Crystal  Space group  Case  lab value  Method  Remark  Result
BaPbSn2O6  Pmm2  -1.5% biaxial strain in the (010) plane  -  PBEsol  -  average volume per atom 13.6 Å³ per atom
MnP-type palladium monosilicide  -  uniaxially strained by +0.75% along [010]  unstrained PdSi (Pnma): volume 14.65 Å³/atom (diffraction)  PET-OMat-S (machine-learned potential)  -  average volume per atom 15.1 Å³ per atom
Cu2Ni3Sn2  C2/m, monoclinic  at 9 GPa  -  PBEsol  -  average volume per atom 14.4 Å³ per atom
CdPt4PdSb  P4/mmm  -  -  PET-MAD-S 1.6 (machine-learned potential)  -  compression modulus 164 GPa
C24H20ClNO2Te2  P-1, triclinic  -  -  HSE06+D3(BJ)  doubtful  hole conductivity effective mass (directional harmonic mean) 5.297 mₑ
C10H8N2S  P-1, triclinic  at 1.5 GPa  -  MACE-MPA-0+D3(BJ) (machine-learned potential)  doubtful: it relaxed to a cell whose proportions differ from the given one's by over 8%; without LO-TO splitting  highest optical phonon frequency at Γ 3203 cm^-1
CrRuPd6  P4/mmm, tetragonal  -  -  PBEsol  doubtful  magnetic moment 0.66 Bohr magnetons per atom
Nb6WSi  Pm-3, cubic  in the V6WSi lattice  -  r2SCAN  -  compression modulus 460 GPa